With r2SCAN, we obtain for Cd1 Pb6 S1 Te6 (R3m) (biaxially strained by -0.5% in the (0001) plane) a perpendicular strain ε⊥ along the (0001) normal of 0.528 %. Calculations on C18H10Cl2O2Se2 (P-1) with rVV10 (remark: doubtful) yield a harmonic mean of the directional hole effective masses of 4.809 m0. With WC, we obtain for Ga7N2P2Sb3 (R3m) (remark: doubtful: it includes the strain energy of another functional's geometry) a formation energy per atom of -0.02 eV/atom. Calculations on C8H8BrNO2 (P21) (P = 4 GPa) with r2SCAN+D3(BJ)-ATM yield a theoretical direct band gap of 2.709 eV. With GFN1-xTB (tight binding), we obtain for epsilon-Ti2N (P42/mnm) (-3% uniaxial strain along [001]) an E(ε) − E(0) of 7.716 meV/atom and a longitudinal stress in uniaxial tension (+) or compression (−) of -7.092 GPa. Calculations on Al5 As1 Ga1 P5 (P1) with r2SCAN yield a CBM effective mass of 0.32 m0. Calculations on Sc4AgGa2In (R-3m) (at 8 GPa) with r2SCAN yield a (V − V0)/V0 of -7.891 %. With MEAM (force field), we obtain for Fe1 Ni1 (R-3m) a volume of 11.5 Å³/atom. Measurements on Fe1 Ni1 (P4/mmm) find a volume of 11.49 Å³/atom (diffraction).